crystal & symmetry & system & lab value & theory & result \\
\hline
C$_5$Ti$_8$ & R$\bar{3}$m & - & - & r2SCAN & shear modulus of elasticity 123 GPa; Young's modulus of elasticity 300 GPa \\
Na2MnSn3O8 & R3m & - & - & HSE06 & net spin moment 0.00 Bohr magnetons per atom \\
(C$_4$H$_4$N$_2$)(C$_2$I$_2$) & P$\bar{1}$ & - & - & derived from diffusion Monte Carlo on cohesion (with LDA's fixed nodes) and from the RPA on formation and cohesion (on r²SCAN's orbitals) & RPA underestimate of E$_{coh}$ 0.28 eV per atom \\
As$_3$Be$_2$PSi$_2$(30$\bar{1}$) & C2 & - & - & r2SCAN & specific surface energy 1.08 J/m2 \\
Br$_2$S$_2$Zr & C2/m & - & - & r²SCAN+rVV10 & net spin moment 0.00 Bohr magnetons per atom \\
C16 Zr2Ni & I4/mcm & no spin & Zr2Ni (I4/mcm): formation enthalpy -112 kJ/mol (powder, calorimetry) & r2SCAN & ΔE$_f$ -0.30 eV per atom \\
GaSn$_3$Ti$_5$ & P6$_3$/mcm & - & - & r2SCAN & net spin moment 0.00 Bohr magnetons per atom \\
Cu$_4$Sn$_4$Tb$_3$(011) & Immm & - & - & r²SCAN+rVV10 & vacuum work function 4.00 eV \\
AsCa$_2$I & R$\bar{3}$m & - & - & r²SCAN+rVV10 & ΔE$_f$ -1.65 eV per atom \\
Hf$_6$Zn$_7$(01$\bar{1}$2) & R$\bar{3}$m & - & - & r2SCAN & vacuum work function 3.83 eV \\
Mn5O8 & C2/m & - & density 4.85 g/cm³ (monoclinic, 293 K) & r²SCAN+U+rVV10 & ρ$_{calc}$ 4.94 g/cc; decomposition energy ΔE$_d$ (compound minus competing phases) 3 meV atom⁻¹ \\
NiAs-type BaO & P63/mmc & - & - & r²SCAN+rVV10 & volume per atom 20.2 Å3/atom \\
As$_2$NbNi$_4$ & P4$_2$/mnm & - & - & r2SCAN & ΔE$_f$ -0.34 eV per atom \\
strontium orthosilicate & P$\bar{3}$m1 & - & Sr2SiO4 (orthorhombic, Pnma): density 4.5 g/cm³ (298 K) & r2SCAN & ρ$_{calc}$ 3.86 g/cc; decomposition energy ΔE$_d$ (compound minus competing phases) 187 meV atom⁻¹; cohesive energy (E$_{coh}$) 5.91 eV per atom \\
Cs$_2$I$_6$Mo(331) & Fm$\bar{3}$m & - & - & r²SCAN+rVV10 & specific surface energy 0.18 J/m2 \\
Hf2MnB2 & P4/mbm & - & - & r2SCAN & volume per atom 12.3 Å3/atom \\
CaFeGe$_2$Mn(105) & I$\bar{4}$m2 & - & - & r2SCAN & specific surface energy 1.14 J/m2 \\
AlNb3O9 & P-6c2 & - & - & r2SCAN & net spin moment 0.00 Bohr magnetons per atom \\
CuFSrTe & P4/nmm & - & - & AFQMC on cohesion (with the RPA's size correction) & AFQMC cohesive energy 4.217 eV per atom; correlation share of E$_{coh}$ 35 % \\
La$_2$O$_6$W & I$\bar{4}$2m & - & - & PBE0 & calculated E$_g$ 6.45 eV \\
Hf4Fe4Ge7 & I4/mmm & - & - & r2SCAN & ΔE$_f$ -0.43 eV per atom \\
cubic perovskite cesium calcium chloride & Pm$\bar{3}$m & - & - & r²SCAN+rVV10 & shear modulus of elasticity 17 GPa; Young's modulus of elasticity 43 GPa \\
Co$_3$ScTi$_2$(001) & P4/mmm & - & - & r2SCAN & vacuum work function 2.48 eV \\
mullite-type Al$_5$BO$_9$ & - & - & - & diffusion Monte Carlo on cohesion (with LDA's fixed nodes, against r²SCAN) & DMC correction to the cohesive energy -0.01 eV per atom \\